[r2SCAN] rhombohedral Sr₂AsCl (space group No. 166) (remark: without LO-TO splitting): top zone-centre optical mode = 168 1/cm
[r2SCAN] cubic HfRhCo₄ (space group No. 216): average DOS within approximately ±0.2 eV of the Fermi level = 0.874 states/eV per atom, spin polarization near EF = -54.76 %, largest atomic spin magnetic moment = 1.835 μ_B
[LDA+SOC] monoclinic Hg₃BiClI₂ (space group No. 6), using the Cd₃BiClI₂ cell parameters (remark: without LO-TO splitting): top zone-centre optical mode = 215 1/cm
[HISS] tetragonal Li₂O (lithium oxide) (space group No. 136): calculated bandgap = 6.00 eV; vs measured: Li2O (Fm-3m): band gap 8.0 eV
[SevenNet-l3i5 (machine-learned potential)] tetragonal KNbO₃ (potassium niobate) (space group No. 99), under uniaxial strain of +1% in the [001] direction: strain-induced change in total energy = 0.314 meV per atom, uniaxial stress σ (positive in tension) = 0.699 GPa
[LDA] cubic MgTiCuZn (space group No. 216), (110) in-plane biaxial strain of +2%: mean atomic volume = 14.9 Å^3/atom
[PBEsol] Zr2CN (space group P3m1), on the lattice of Ti2CN: basal-plane ρe-ph at room temperature = 7.642 micro-ohm cm, phonon-induced electrical resistivity in the c direction at room temperature = 9.796 micro-ohm cm, λ = 0.417, mean free path le of conduction electrons at room temperature = 13.84 nm
[TPSS] tetragonal Hf₄PtCu (space group No. 123): average DOS within approximately ±0.2 eV of the Fermi level = 0.597 states/eV per atom
[HSE06] tetragonal Ni₂AuSi (space group No. 123), using the Ni₂AuGa cell parameters (remark: doubtful): net spin moment = 0.14 μB per atom
[PBEsol] Mg2CdZnSe4 (space group Cm): min. optical phonon freq. at Γ (imag. as negative) = 39.49 1/cm, one-third of the trace of the high-frequency dielectric tensor = 5.943, polarization-averaged long-wavelength refractive index = 2.438
[HSE06] B3 magnesium selenide: calculated smallest direct gap = 3.627 eV; vs measured: band gap 4.05 eV (zinc blende, 300 K)
[HSEsol] Al4SiO8 (space group C2/m): calculated bandgap = 6.54 eV; vs measured: Al4SiO8 (mullite, Pbam): band gap 7.7 eV (single crystal, 2:1-mullite)
[DD-r2SCANH] trigonal ordered LiSe₀.₇₅S₀.₂₅ (space group No. 156): calculated smallest direct gap = 1.717 eV
[LDA] orthorhombic CuCrO₂ (cuprous chromite) (space group No. 63), under uniaxial strain of -3% in the [100] direction: net spin moment = 0.00 μB per atom
[HSE06] trigonal ordered Mg₀.₂₅Cd₀.₇₅S₀.₇₅Se₀.₂₅ (space group No. 156): calculated bandgap = 2.04 eV
[r2SCAN+rVV10] cubic NaAg₃ZrS₄ (space group No. 215): calculated smallest direct gap = 2.133 eV
[PBEsol] monoclinic V₄Ni (space group No. 12): formation energy from the elements = -0.07 eV per atom
[SOGGA] orthorhombic ordered CsTa₀.₅Nb₀.₅O₃ (space group No. 38): harmonic average of the effective mass of holes over crystal directions = 1.834 m_0
[HSE06] hexagonal NbAg₂ (space group No. 191), pressurized to 12 GPa: mean atomic volume = 16.0 Å^3/atom
[AM05] monoclinic YLuH₄S₄Cl₂ (space group No. 6): formation energy from the elements = -1.26 eV per atom
[LDA] orthorhombic Bi₂OS₂ (space group No. 72), shear strain of +3% between the [100] and [001] directions: strain-induced change in total energy = 1.052 meV per atom, stress in shear = 0.557 GPa
[PBEsol] Cu3Ti-type Cu₃Sn, biaxially strained by +1.6% in the (001) plane, cell otherwise fixed (remark: without LO-TO splitting): top zone-centre optical mode = 204 1/cm
[SCAN0] tetragonal Al₃P₂Sb (space group No. 119): calculated smallest direct gap = 2.710 eV
[r2SCAN-L] orthorhombic ZrTiNiSi₃ (space group No. 38): mean atomic volume = 15.2 Å^3/atom
[r2SCAN0] orthorhombic silicon diselenide, pressurized to 2 GPa: calculated bandgap = 3.25 eV; vs measured: SiSe2 (phase not stated) at ambient pressure: band gap 2.4 eV
[r2SCAN] CsAlSeS (space group Ama2): formation energy from the elements = -1.47 eV per atom
[MACE-MPA-0 (machine-learned potential)] rhombohedral VFeF₆ (space group No. 148), biaxially strained by +2% in the (0001) plane, cell otherwise fixed: strain-induced change in total energy = 2.389 meV per atom, average in-plane stress (σxx + σyy)/2 (tensile > 0) = 1.359 GPa
[PET-MAD-S 1.6 (machine-learned potential)] Hf4N3 (space group I4/mmm): formation energy from the elements = -1.69 eV per atom
[MACE-MPA-0 (machine-learned potential)] monoclinic YScInN₃ (space group No. 10): Hill-averaged shear modulus GH = 99.68 GPa, Hill-averaged Young's modulus = 249.1 GPa, νH = 0.249, polycrystalline longitudinal sound velocity = 6.987 km s⁻¹, isotropic aggregate VS = 4.038 km s⁻¹, Debye temperature from elastic constants = 565.3 K
[PBEsol] orthorhombic Hf₂ZrN (space group No. 71): formation energy from the elements = -0.98 eV per atom
[r2SCAN] Na2LaYSe4 (space group P2/m): min. optical phonon freq. at Γ (imag. as negative) = 62.77 1/cm, one-third of the trace of the high-frequency dielectric tensor = 5.343, polarization-averaged long-wavelength refractive index = 2.311
[PBEsol] B2 MgSc (space group No. 221): νH = 0.257